{"formula": "DyB3O6", "sg": "R-3", "xc": "r²SCAN+rVV10", "heat of formation [eV/atom]": -2.9}
{"formula": "Mo2ReAlSi5", "sg": "I4mm", "xc": "r2SCAN", "heat of formation [eV/atom]": -0.5}
{"formula": "Ni3In2Pb", "sg": "P6/mmm", "xc": "r2SCAN", "heat of formation [eV/atom]": -0.1}
{"formula": "SrCa4Se5", "sg": "I4/mmm", "xc": "vdW-DF-cx", "heat of formation [eV/atom]": -2.1}
{"formula": "MnPdAu", "sg": "Cmmm", "xc": "r2SCAN", "heat of formation [eV/atom]": -0.4}
{"formula": "Ac4C2Br5", "sg": "Immm", "xc": "r²SCAN+rVV10", "heat of formation [eV/atom]": -1.6}
{"formula": "Cd3BeS4", "sg": "P63mc", "xc": "r²SCAN+rVV10", "heat of formation [eV/atom]": -0.9}
{"formula": "TlF", "sg": "P4/nmm", "xc": "PBE", "heat of formation [eV/atom]": -1.7, "measured": "TlF (Pbcm): formation enthalpy = -324.7 kJ/mol (298 K)"}
{"formula": "Cu2ZnSnSeS3", "sg": "P1", "xc": "HSE06", "heat of formation [eV/atom]": -0.6}
{"formula": "Ba2NdBiO6", "sg": "C2/m", "xc": "PBE", "heat of formation [eV/atom]": -2.3}
{"formula": "KFePdF6", "sg": "Pmma", "xc": "r²SCAN+U", "heat of formation [eV/atom]": -2.3}
{"formula": "SiAs2", "sg": "Cm", "xc": "r²SCAN+rVV10", "heat of formation [eV/atom]": 0.0, "measured": "SiAs2 (Pbam): formation enthalpy = -11.1 kJ/mol (298 K, direct synthesis drop calorimetry)"}
{"formula": "SnTa2MoS6", "sg": "P6322", "xc": "r2SCAN", "heat of formation [eV/atom]": -1.1}
{"formula": "ZrRhGe", "sg": "Pnma", "xc": "r2SCAN", "heat of formation [eV/atom]": -1.0}
{"formula": "CsNbTe3", "sg": "P63mc", "xc": "PBE", "heat of formation [eV/atom]": -0.6}
{"formula": "ZrH", "sg": "Pm-3", "xc": "r2SCAN", "heat of formation [eV/atom]": -0.4}
{"formula": "Rb2Ni2(SeO3)3", "sg": "R3m", "xc": "r²SCAN+U", "heat of formation [eV/atom]": -1.3}
{"formula": "CoTiCl5", "sg": "C2/m", "xc": "r²SCAN+U", "heat of formation [eV/atom]": -1.5}
{"formula": "LiMgBN2", "sg": "I-4m2", "xc": "r²SCANh", "heat of formation [eV/atom]": -1.1}
{"formula": "SrHg2Ge2", "sg": "I4/mmm", "xc": "r2SCAN", "heat of formation [eV/atom]": -0.3}
{"formula": "Na6O(SO4)2", "sg": "Fm-3m", "xc": "r2SCAN", "heat of formation [eV/atom]": -1.9}
{"formula": "Cs5AuSe3", "sg": "Cccm", "xc": "r²SCAN+rVV10", "heat of formation [eV/atom]": -1.1}
{"formula": "ThMn4Al8", "sg": "I4/mmm", "xc": "r2SCAN", "heat of formation [eV/atom]": -0.3}
{"formula": "Ag2TeI6", "sg": "C2/m", "xc": "r2SCAN", "heat of formation [eV/atom]": -0.2}
{"formula": "PtCuAl", "sg": "Pnma", "xc": "r2SCAN", "heat of formation [eV/atom]": -0.7}
{"formula": "CoBeSi", "sg": "Imm2", "xc": "r2SCAN", "heat of formation [eV/atom]": -0.3}
{"formula": "Ti3TaC3O2", "sg": "P3m1", "xc": "r²SCAN+rVV10", "heat of formation [eV/atom]": -1.7}
{"formula": "NaYTe2", "sg": "I41/amd", "xc": "r²SCAN+rVV10", "heat of formation [eV/atom]": -1.5}
{"formula": "Zr3Ti2Sb3S", "sg": "P63/mcm", "xc": "r2SCAN", "heat of formation [eV/atom]": -1.0}
{"formula": "Th3CuSb6", "sg": "P4/nmm", "xc": "r2SCAN", "heat of formation [eV/atom]": -0.8}
{"formula": "HgSnAs2", "sg": "I-42d", "xc": "PBE", "heat of formation [eV/atom]": 0.0}
{"formula": "Sr2ZnF6", "sg": "Cmce", "xc": "r2SCAN", "heat of formation [eV/atom]": -3.6}